Formula	Space group	System	Theory	Remark	Result	observed
B₄PAs₂Sb	R3m, rhombohedral	+1% (112̄0) biaxial strain, out-of-plane dimension fixed	GFN1-xTB (tight binding)	-	lowest optical phonon at the zone centre (negative if imaginary) 78.65 cm⁻¹	-
Mo₂CSi	Imm2, orthorhombic	-	PET-MAD-S 1.6 (machine-learned potential)	-	bulk modulus 282 GPa	-
Sr₂SnPbSi	Pm, monoclinic	under biaxial strain of +1.2% in the (010) plane	optB88-vdW	-	volume 33 Å³ per atom	-
Sr₂BaPbS₄	P2/m, monoclinic	-	PET-OMAD-S (machine-learned potential)	-	formation energy -1.8 eV per atom	-
Nb2W2VC5	P3m1	-	OFR2	-	volume 11 Å³ per atom	-
In₄O₅Te	C2/m, monoclinic	-	DFT-HSE06	-	formation energy -1.0 eV per atom	-
Bi₄As₂S₃	P3̄m1, trigonal	-	sX-LDA	-	computed band gap 0.7 eV	-
CaCl2-type platinic oxide	-	under uniaxial strain of -1.5% in the [001] direction	DFT-r2SCAN	-	energy relative to the unstrained cell 2.928 meV/atom; uniaxial stress, positive in tension -5.573 GPa	-
Sr₂GaSi₃	Pmm2, orthorhombic	-	PET-OMAD-S (machine-learned potential)	-	lowest optical phonon at the zone centre (negative if imaginary) -28.07 cm⁻¹	-
Ti₅Ga	Cmmm, orthorhombic	under uniaxial strain of +3% in the [001] direction	mBEEF	-	density of states within about 0.2 eV of the Fermi level 1.244 states/eV per atom; energy relative to the unstrained cell 2.999 meV/atom; uniaxial stress, positive in tension 1.932 GPa	-
KLuIn₂Br₆	R3, rhombohedral	-	DFT-HSE06	-	elastic constant C13 8.67 GPa; elastic constant C33 11.51 GPa; elastic constant C44 5.12 GPa; Poisson's ratio (Hill average) 0.372; longitudinal speed of sound in a polycrystal 2.012 km/s; transverse speed of sound in a polycrystal 0.908 km/s	-
MgCd₄Te₅	I4̄m2, tetragonal	-	SCAN	doubtful: it includes the strain energy of another functional's geometry	formation energy -0.6 eV per atom	-
W₃N	P6₃22, hexagonal	in the Ti₃N lattice	rev-vdW-DF2	-	density of states within about 0.2 eV of the Fermi level 0.550 states/eV per atom	-
BaPbLu₄O₈	Amm2, orthorhombic	-	optB86b-vdW	doubtful: it includes the strain energy of another functional's geometry	energy of mixing from BaLu2O4 and PbLu2O4 in the Cmcm structure 0.114 meV/atom	-
Li₂MgHgSb₂	P4̄m2, tetragonal	-	SOGGA	-	bulk modulus 42 GPa	-
Sc₃InGa₂N₆	Pmmm, orthorhombic	-	PET-MAD-S 1.6 (machine-learned potential)	-	shear modulus (Hill average) 137.2 GPa; Young's modulus (Hill average) 336.4 GPa; Poisson's ratio (Hill average) 0.226; longitudinal speed of sound in a polycrystal 8.064 km/s; transverse speed of sound in a polycrystal 4.801 km/s; elastic Debye temperature 711.6 K	-
V₁₀InGa	C2/m, monoclinic	under biaxial strain of -1% in the (100) plane	DFT-HSE06	-	computed band gap 0.0 eV	-
Li₂CaSi	F4̄3m, cubic	-	DFT-r2SCAN	-	hole mass (harmonic mean over directions) 0.613 m_e	-
zinc-blende boron monophosphide	-	under biaxial strain of -1% in the (110) plane	GLLB-SC	-	computed smallest direct gap 3.941 eV	BP (F-43m): smallest direct gap 4.25 eV (film, photo- and electroreflectance)
LiScSe₂	P3̄m1, trigonal	-	rSCAN	-	formation energy -1.8 eV per atom	-
Al₄NP₂Bi	P4̄m2, tetragonal	-	DFT-r2SCAN	-	formation energy -0.4 eV per atom	-
BaPbBiTaO₆	Cm, monoclinic	-	DFT-PBEsol	-	transverse speed of sound in a polycrystal 2.035 km/s; elastic Debye temperature 274.5 K	-
zinc monosulfide (ZnS)	P3m1, trigonal	-	DFT-PBEsol	-	volume 19 Å³ per atom	ZnS (10-layer polytype, P63mc): volume 19.76 Å³/atom (diffraction)
MgPb₂Sn₂Te₅	Imm2, orthorhombic	-	DFT-PBEsol	-	bulk modulus 46 GPa	-